Calculated properties

Mg1 O4 Zn3 (P3m1), uniaxially strained by +3% along [0001] by PBEsol → lattice parameter along the a axis 3.221 Å, unit-cell parameter c 10.68 Å, density ρ 4.924 g/cm3, mean nearest-neighbour distance 1.979 Å, shortest bond length from O to its first coordination sphere 1.965 Å, maximum first-shell O–neighbour separation r_max 1.998 Å
Ge1 O6 Ti2 (C222) by PBE0 → computed VBM–CBM gap 6.06 eV
CaAl2HfO6 (R32) by MACE-MPA-0+D3(BJ) (machine-learned potential) → formation enthalpy -3.32 eV atom⁻¹
Al3 Cd3 Y2 (P6̄m2) by PW91 → atomic volume 24.8 A^3/atom
HAlO2 (Pmmn) by PBEsol+D3(BJ) → relative energy vs. the Pnma polymorph 77.12 meV per atom
wurtzite zinc selenide (P6₃mc) by PBEsol → atomic volume 22.4 A^3/atom [observed: volume = 22.39 Å³/atom (diffraction)]
Ge3 O8 Sn1 (Pmmm), -3% isotropic strain within the (001) plane by PBE → computed VBM–CBM gap 1.51 eV
CdZnTe2 (P3m1) by PBE → atomic volume 32.7 A^3/atom
C3 Si2 Sn1 (P3m1) by PBE → density ρ 4.580 g/cm3, mean nearest-neighbour distance 1.836 Å, lattice parameter along the a axis 3.256 Å, unit-cell parameter c 8.326 Å, average distance from the Sn site to its 3 nearest neighbors 2.100 Å
honeycomb sodium iridate, uniaxially strained by +1.5% along [100] by PBE → DOS near EF (about ±0.4 eV) 0.469 states/eV per atom, degree of spin polarisation around EF -41.74 %, max. atomic spin moment ms 0.607 μ_B, E(ε) − E(0) 1.019 meV per atom, longitudinal stress in uniaxial tension (+) or compression (−) 2.189 GPa [observed: unstrained Na2IrO3 (C2/m): ordered moment = 0.22 μB (for Ir, zigzag order, neutron diffraction)]
Fe1 La4 Mn3 Si4 (I4̄2m) by PW91 (remark: doubtful: it includes the strain energy of another functional's geometry) → formation enthalpy -0.46 eV atom⁻¹
Ge2 W1 Zr1 (P6̄m2) by PBE (remark: without LO-TO splitting) → highest phonon wavenumber at q = 0 (without LO–TO splitting) 262 cm⁻¹
Cu1 O4 Sn3 (P4mm), -0.5% isotropic strain within the (001) plane by rev-vdW-DF2 → DOS near EF (about ±0.2 eV) 0.211 states/eV per atom, E(ε) − E(0) 0.553 meV per atom, direction-averaged in-plane stress σip (positive for tension) -0.969 GPa
manganese aluminate spinel by PBE → computed VBM–CBM gap 2.32 eV
Cu3 Ni1 Ti2 W2 (I4mm) by PBEsol → computed VBM–CBM gap 0.00 eV
Hf1 Ir1 O8 Ru2 (Pmmm) by PBE → maximum first-shell Ir–neighbour separation r_max 2.027 Å
C1 Ca1 Cr2 Ge1 (Cmcm) by PBE → max. atomic spin moment ms 0.000 μ_B
Ge1 Si4 Sn3 (P2) by PBE (remark: doubtful: it includes the strain energy of another functional's geometry) → formation enthalpy 0.14 eV atom⁻¹
chalcopyrite zinc germanium phosphide, uniaxially strained by +0.5% along [001] by PBEsol → atomic volume 19.7 A^3/atom [observed: unstrained ZnGeP2 (I-42d): volume = 20.05 Å³/atom (diffraction)]
TiSn2PtS8 (P2/m), -2.25% uniaxial strain along [100] by PBE+D3(BJ) → lattice parameter along the a axis 6.125 Å, b lattice parameter 3.591 Å, unit-cell parameter c 10.95 Å, density ρ 5.082 g/cm3, mean nearest-neighbour distance 2.444 Å, shortest bond length from Pt to its first coordination sphere 2.392 Å
As3 In6 P2 Sb1 (P3m1) by rev-vdW-DF2 → DOS near EF (about ±0.4 eV) 0.460 states/eV per atom
As1 Ga1 In1 Sb1 (Pmm2), +0.75% isotropic strain within the (010) plane by SCAN → computed VBM–CBM gap 0.00 eV
As1 Li2 P1 S6 (Cm) by PET-OMat-S+D3(BJ) (machine-learned potential) → atomic volume 19.8 A^3/atom
C8 Ge1 Si7 (R3m), +0.8% isotropic strain within the (0001) plane by r2SCAN → mh* (harmonic average over directions) 0.606 m_e, E(ε) − E(0) 2.510 meV per atom, direction-averaged in-plane stress σip (positive for tension) 4.695 GPa
C6 Nb1 Ta2 Ti2 V1 (Amm2), uniaxially strained by -3% along [001] by r2SCAN → atomic volume 10.3 A^3/atom
skutterudite NiSb₃, constrained to the RhSb₃ lattice by PBE → mean nearest-neighbour distance 2.625 Å, average distance from the Ni site to its 6 nearest neighbors 2.625 Å
δ-WN (P-6m2), +2.4% uniaxial strain along [1-100] by PBEsol → computed VBM–CBM gap 0.00 eV
Br1 Cs2 I5 Ti1 (I4mm) by LDA → density ρ 5.194 g/cm3, mean nearest-neighbour distance 2.916 Å, lattice parameter along the a axis 7.779 Å, unit-cell parameter c 10.87 Å, average distance from the Ti site to its 6 nearest neighbors 2.678 Å
Hf1 Te4 Ti1 (Pc) by PBE → formation enthalpy -0.56 eV atom⁻¹
SnGe3 (P-6m2), +2% biaxial strain in the (0001) plane, other dimensions held by r2SCAN → mean nearest-neighbour distance 2.519 Å, shortest bond length from Sn to its first coordination sphere 2.629 Å, maximum first-shell Sn–neighbour separation r_max 2.863 Å
Hf1 O4 Sn1 (P4̄2₁m) by PBE → formation enthalpy -2.48 eV atom⁻¹
Si4 Ti3 V1 (Pmmm) by PBE (remark: doubtful: it includes the strain energy of another functional's geometry) → formation enthalpy -0.47 eV atom⁻¹